Relaxed structures from a DFT study of P on Se's site in GeSe (Pnma)

They can include metastable forms and reference structures, such as a clean host or a free molecule. Learned potentials proposed many of the starting structures, and made any amorphous part.

A periodic cell (Ge24PSe23, charge -1), relaxed in r2SCAN+rVV10 with forces of up to 0.17 eV/Å left:
48
Lattice="0 -3.7969 -9.0978 0 -11.3908 0 -10.9665 0 -4.5489" pbc="T T T"
Se -9.244 -12.315 -11.465
Se -9.261 -8.517 -11.469
Se -9.232 -4.721 -11.455
Ge -6.795 -8.482 -10.828
Ge -6.769 -12.408 -10.716
Ge -6.737 -4.558 -10.705
Ge -1.333 -12.365 -9.595
Ge -1.327 -8.56 -9.592
Ge -1.338 -4.77 -9.595
Se -7.154 -10.387 -9.153
Se -7.145 -6.598 -9.144
P -7.139 -2.799 -9.103
Se -3.814 -12.369 -9.037
Se -3.806 -8.59 -9.014
Se -3.82 -4.822 -9.048
Ge -9.5 -2.824 -8.695
Ge -9.631 -10.421 -8.603
Ge -9.626 -6.624 -8.605
Ge -4.299 -2.915 -7.432
Ge -4.127 -10.5 -7.339
Ge -4.13 -6.708 -7.337
Se -9.327 -12.314 -6.939
Se -9.336 -8.521 -6.905
Se -9.33 -4.722 -6.942
Se -1.733 -2.876 -6.752
Se -1.649 -10.477 -6.731
Se -1.651 -6.679 -6.741
Ge -6.859 -12.286 -6.36
Ge -6.869 -4.668 -6.372
Ge -6.854 -8.488 -6.311
Ge -1.332 -12.402 -5.065
Ge -1.33 -8.568 -5.05
Ge -1.322 -4.74 -5.077
Se -7.16 -2.798 -4.665
Se -7.144 -10.4 -4.632
Se -7.143 -6.598 -4.635
Se -3.818 -12.394 -4.487
Se -3.814 -8.592 -4.483
Se -3.806 -4.809 -4.492
Ge -9.598 -10.432 -4.016
Ge -9.583 -6.642 -4.048
Ge -9.598 -2.803 -4.018
Ge -4.198 -10.513 -2.82
Ge -4.172 -6.704 -2.798
Ge -4.174 -2.916 -2.813
Se -1.703 -10.472 -2.169
Se -1.677 -6.664 -2.176
Se -1.678 -2.875 -2.179

A periodic cell (Ge24PSe23, charge +1), relaxed in r2SCAN+rVV10:
48
Lattice="0 -3.7969 -9.0978 0 -11.3908 0 -10.9665 0 -4.5489" pbc="T T T"
Ge -9.581 -6.629 -13.041
Se -8.985 -12.348 -11.458
Se -9.048 -8.535 -11.455
Se -8.991 -4.715 -11.438
Ge -6.569 -8.478 -10.698
Ge -6.528 -12.396 -10.553
Ge -6.51 -4.573 -10.552
Ge -1.38 -12.385 -9.637
Ge -1.379 -8.586 -9.643
Ge -1.395 -4.78 -9.635
Se -7.106 -10.374 -9.057
Se -7.116 -6.579 -9.041
P -7.163 -2.789 -9.014
Se -3.8 -12.428 -8.912
Se -3.792 -8.631 -8.918
Se -3.814 -4.827 -8.912
Ge -9.544 -2.773 -8.767
Ge -9.638 -10.372 -8.729
Ge -9.65 -6.584 -8.726
Ge -4.092 -10.544 -7.227
Ge -4.078 -6.756 -7.221
Ge -4.089 -2.949 -7.215
Se -9.454 -12.291 -7.046
Se -9.423 -8.479 -7.008
Se -9.451 -4.657 -7.047
Se -1.618 -10.48 -6.681
Se -1.599 -6.688 -6.678
Se -1.612 -2.886 -6.684
Ge -7.007 -4.583 -6.55
Ge -7.002 -12.312 -6.532
Ge -6.947 -8.457 -6.468
Ge -1.367 -12.377 -4.979
Ge -1.375 -8.584 -4.975
Ge -1.345 -4.771 -4.986
Se -7.176 -10.41 -4.834
Se -7.173 -6.537 -4.838
Se -7.192 -2.773 -4.825
Se -3.881 -12.402 -4.535
Se -3.892 -8.595 -4.528
Se -3.854 -4.803 -4.53
Ge -9.556 -10.452 -3.967
Ge -9.541 -6.667 -3.984
Ge -4.306 -10.503 -2.879
Ge -4.292 -6.701 -2.864
Ge -4.29 -2.906 -2.871
Se -1.839 -10.482 -2.188
Se -1.822 -6.694 -2.19
Se -1.826 -2.885 -2.189
